Calculated properties

In4BiAs2Sb (C2); r2SCAN meta-GGA; ΔHf: -0.24 eV atom⁻¹
W2GaC (R-3m); SevenNet-0 (machine-learned potential) (remark: doubtful: it relaxed to a cell whose proportions differ from the given one's by over 8%); ΔHf: -0.07 eV atom⁻¹
Mo2Al3 (I4/mmm); MACE-MPA-0 (machine-learned potential); ΔHf: -0.10 eV atom⁻¹
Cd2MgS3 (I4/mmm); r²SCAN-L (remark: doubtful: it includes the strain energy of another functional's geometry); ΔHf: -0.99 eV atom⁻¹
PtAgNi2Al4 (Amm2); DFT (PBEsol); ΔHf: -0.58 eV atom⁻¹
La2NiHfO6 (R-3); DFT (PBEsol) (remark: not the ground state); ΔHf: -2.94 eV atom⁻¹
ScAgCr2O8 (I-4m2); r2SCAN meta-GGA; ΔHf: -1.95 eV atom⁻¹
CrHg3 (I4/mmm); mBEEF (remark: not the ground state); ΔHf: 0.21 eV atom⁻¹
Be3Hg5S7Se (P3m1); SG4; ΔHf: -0.31 eV atom⁻¹
ordered YTe0.5S0.5 (R-3m); DFT (PBEsol); ΔHf: -1.79 eV atom⁻¹
ordered ScAs0.5Sb0.5 (P4/mmm); AM05; ΔHf: -1.11 eV atom⁻¹
C11H20As2O3 (P1); HSE06+D3(BJ) (remark: doubtful: it includes the strain energy of another functional's geometry); ΔHf: -0.23 eV atom⁻¹
BaTiO3 (I4/m); TPSS (remark: doubtful: it includes the strain energy of another functional's geometry); ΔHf: -3.01 eV atom⁻¹; vs experimental value: BaTiO3 (P4mm): formation enthalpy -1660 kJ/mol, or -3.441 eV/atom (298 K, Barin's thermochemical tables)
MnCr2PbSe6 (R3); MACE-MPA-0 (machine-learned potential); ΔHf: -0.40 eV atom⁻¹
In2Ge3S3Te3 (R3m); HSE06 hybrid DFT (remark: doubtful: it includes the strain energy of another functional's geometry); ΔHf: -0.19 eV atom⁻¹
Cr7Al (I4/mmm); SevenNet-0 (machine-learned potential); ΔHf: -0.07 eV atom⁻¹